How well do first-principles methods describe BaSb2B4O12 (C2/c)?

Volume
- calculated, r2SCAN meta-GGA: 11.81 Å³/atom
- lab: 11.77 Å³/atom (293 K, diffraction)